Simulation summary

PET-OMat-S (machine-learned potential) predicts that Nb3BC3 (space group Imm2) (remark: without LO-TO splitting) has a highest Γ-point phonon frequency of 746 1/cm. r²SCAN predicts that BaFeSbO6 (space group P312) (in the ferromagnetic phase) has an average volume per atom of 15 Å^3/atom. r2SCANh gives C8H6BrN (space group P-1) a computed direct band gap of 4.479 eV. r²SCAN gives niobium monosulfide (space group Fm-3m) an average volume per atom of 16 Å^3/atom. When NbS (P-6m2) is measured, the volume is 15.55 Å³/atom (diffraction). DFT-LDA gives MgCd3SeTe3 (space group P3m1) ((0001) biaxial strain, ε = -1.2%) an E_strained − E_unstrained of 2.846 meV atom⁻¹ and an average in-plane stress (tensile positive) of -0.937 GPa. EAM (force field) predicts that Fe2NiAl3 (space group P4/mmm) has an average volume per atom of 13 Å^3/atom. SevenNet-l3i5 (machine-learned potential) gives Hf3Ga2 (space group P4/mbm) a formation energy per atom of -0.5 eV/atom. GGA-PBEsol gives Y2NiPdSi (space group Imm2) a formation energy per atom of -0.8 eV/atom. GGA-PBEsol predicts that delafossite PdCoO2 (space group R-3m) has an electronic density of states near the Fermi level (within about 0.2 eV) of 0.196 states/eV per atom and a mean magnitude of the group velocity on the Fermi surface of 4.364 10⁵ m/s. mBJ predicts that SrLa2SnO6 (space group R3) (+2% biaxial strain in the (0001) plane, other dimensions held) (remark: doubtful) has a directionally averaged hole effective mass (harmonic mean) of 2.207 mₑ. PET-OMat-S (machine-learned potential) gives TiFe6Ge4Si2 (space group P6/mmm) (uniaxial strain ∥ [1-100]: +3%) an E_strained − E_unstrained of 5.930 meV atom⁻¹ and a uniaxial tensile stress (negative in compression) of 5.149 GPa. GGA-PBEsol gives BaSnCuSe3 (space group P2_1/m) an average volume per atom of 26 Å^3/atom. PET-OMAD-S (machine-learned potential) gives RbPbBi (space group P6_3mc) ((11-20) biaxial strain, ε = +3%) an average volume per atom of 43 Å^3/atom. DFT-LDA gives ScGa (space group Pnma) (remark: doubtful: it includes the strain energy of another functional's geometry) a formation energy per atom of -0.6 eV/atom. MACE-MPA-0 (machine-learned potential) gives ordered Ta0.5Nb0.5O2 (space group Pmn2_1) a min. optical phonon freq. at Γ (imag. as negative) of 66.66 1/cm. DFT-LDA predicts that C18H10Cl2N2 (space group P21/c) (remark: doubtful: it includes the strain energy of another functional's geometry) has a formation energy per atom of 0.0 eV/atom. SevenNet-l3i5 (machine-learned potential) gives Ti2FePt (space group P4/mmm) (remark: doubtful: it relaxed to a cell whose proportions differ from the given one's by over 8%; without LO-TO splitting) a highest Γ-point phonon frequency of 242 1/cm. optB88-vdW gives Pd2CuSn (space group Fm-3m) (pressure: 4 GPa) an average volume per atom of 15 Å^3/atom. r²SCAN gives HfSiGe2O8 (space group P-1) (ordering with P-1 symmetry, 50% of pairs unlike) a computed electronic band gap of 3.0 eV. GGA-PBEsol predicts that 2H-germanium carbide ((0001) biaxial strain, ε = -0.75%) has an E_strained − E_unstrained of 2.131 meV atom⁻¹ and an average in-plane stress (tensile positive) of -3.845 GPa. DFT-LDA gives Al4SiO4 (space group Cmc2_1) a computed electronic band gap of 2.6 eV. r²SCAN gives chromium antimonate (space group Cmmm) a polycrystalline shear modulus in the Voigt-Reuss-Hill approximation of 120.0 GPa, a modulus of elasticity (Hill average) of 306.7 GPa, a maximum local spin moment of 2.848 Bohr magnetons, a Poisson's ratio from the Hill-averaged bulk and shear moduli of 0.278, a polycrystalline longitudinal sound velocity of 8.005 km/s and a polycrystalline transverse sound velocity of 4.437 km/s. evGW0@r2SCAN predicts that SrLaInO4 (space group I4mm) has a computed electronic band gap of 4.7 eV. WC predicts that cesium auride (space group Pm-3m) (pressure: 4 GPa) has a directionally averaged hole effective mass (harmonic mean) of 0.070 mₑ. HSEsol gives CuAlSiO4 (space group I-4) a computed electronic band gap of 2.9 eV. r²SCAN predicts that PtMn8 (space group I4/mmm) has an average volume per atom of 11 Å^3/atom. GFN1-xTB (tight binding) predicts that Cu2MgCl4 (space group Aem2) (pressure: 0.5 GPa) (remark: doubtful) has a directionally averaged hole effective mass (harmonic mean) of 5.141 mₑ. optB88-vdW predicts that calcium thiosilicate (space group P2_1/m) has a computed electronic band gap of 2.3 eV. DFT-LDA predicts that lithium thioantimonate (space group I4/mmm) (pressure: 1.5 GPa) (remark: doubtful: the average over energy may be far from the value at the Fermi level itself, and can even change the other way) has an electronic density of states near the Fermi level (within about 0.2 eV) of 0.545 states/eV per atom. PET-OMat-S (machine-learned potential) gives Ti2RuNi2Al5 (space group P4/mmm) (remark: without LO-TO splitting) a highest Γ-point phonon frequency of 352 1/cm. r²SCAN gives K2SI3Br3 (space group Fmm2) an average volume per atom of 35 Å^3/atom. GGA-PBEsol predicts that TaRu4Ge3 (space group I4/mmm) has an electronic density of states near the Fermi level (within about 0.2 eV) of 0.750 states/eV per atom.